Computed values

Formula & Symmetry & Case & Method & Remark & Result & experiment \\
\hline
LaSi$_{2}$TaO$_{8}$ & I$\bar{4}$, no. 82 & neutral tantalum-on-silicon antisite defect (Ta$_{\mathrm{Si}}$) (site 2 of 2), vs. pure elements, 24 atoms/cell & HSE06 & doubtful: it includes the strain energy of another functional's geometry & formation energy 1.82 eV & - \\
RaPtBiO$_{6}$ & P312, no. 149 & neutral native oxygen interstitial (O$_{\mathrm{i}}$), vs. pure elements, 27 atoms/cell & HSE06 & doubtful: it includes the strain energy of another functional's geometry & formation energy 4.33 eV & - \\
WMoS$_{2}$Se$_{2}$ & C2/m, no. 12 & ultrathin sheet, 2 monolayers & rVV10 & - & calculated band gap E$_{g}$ 1.24 eV & WMoS2Se2 (alloy, P63/mmc): optical gap = 1.74 eV (nanostructure, UV-Vis absorbance) \\
Zr$_{3}$TiMoC$_{5}$ & Cm, no. 8 & neutral carbon vacancy (V$_{\mathrm{C}}$) (site 3 of 5), vs. pure elements, 30 atoms/cell & r2SCAN & doubtful: it includes the strain energy of another functional's geometry & formation energy 0.87 eV & - \\
RbNa$_{5}$As$_{2}$ & Immm, no. 71 & (010)-oriented surface, 4.5 Å thick layer & HSE06 & - & calculated direct gap E$_{g}$,dir 0.917 eV & - \\
Ca$_{6}$Pt$_{5}$Au & Immm, no. 71 & - & r2SCAN+SOC & doubtful: it includes the strain energy of another functional's geometry & formation energy per atom -0.86 eV per atom & - \\
ScTi$_{2}$Ga$_{4}$ & I4/mmm, no. 139 & (101)-oriented surface, 12.5 Å thick layer & PBEsol & - & work function 4.50 eV & - \\
Ga$_{8}$P$_{5}$Sb$_{3}$ & R3, no. 146 & neutral antimony-on-gallium antisite defect (Sb$_{\mathrm{Ga}}$) (next to 4 P), vs. pure elements, 32 atoms/cell & LDA & doubtful: it includes the strain energy of another functional's geometry & formation energy 0.66 eV & - \\
Ta$_{6}$Nb$_{5}$ & C2/m, no. 12 & - & HSE06 & - & calculated band gap E$_{g}$ 0.00 eV & - \\
PtPdZn4 & C2/m & (100) surface, 8.1 Å film & HISS & - & work function 3.81 eV & - \\
CsIBr$_{2}$ & R$\bar{3}$m, no. 166 & (10$\bar{1}$0)-oriented surface, 3.7 Å thick layer & HSE06 & doubtful: a label or description may not fit the structure that was computed & height difference between the highest and lowest nuclei in the film 6.532 angstrom & - \\
LiPtIn$_{2}$ & Fm$\bar{3}$m, no. 225 & neutral lithium vacancy (V$_{\mathrm{Li}}$), supercell size: 32 atoms & r2SCAN & - & mean radial shift ⟨Δr⟩ of the defect's first neighbours (negative if inward) -0.090 angstrom; maximum change in position of a host atom 0.090 angstrom & - \\
Ti$_{3}$IrRhIn$_{3}$ & P3, no. 143 & - & PBEsol & - & average DOS within approximately ±0.4 eV of the Fermi level 0.611 states/eV per atom & - \\
IrNi5 & Amm2 & (010) surface, 5.1 Å film & PBEsol & - & average DOS within approximately ±0.2 eV of the Fermi level 1.940 states/eV per atom; DOS spin polarization near E$_{F}$ -51.60 %; maximum spin magnetic moment on a single atom 0.826 μB & - \\
In3GaAs3Sb & Pm & Zn substituting for In (next to 2 As and 2 Sb), 1 in 12 & HSE06 & - & ΔE$_{sub}$ 0.29 eV & - \\
Y$_{3}$ZrO & Pm$\bar{3}$m, no. 221 & neutral native yttrium interstitial (Y$_{\mathrm{i}}$), supercell size: 40 atoms & LAK & - & average DOS within approximately ±0.4 eV of the Fermi level 1.002 states/eV per atom & - \\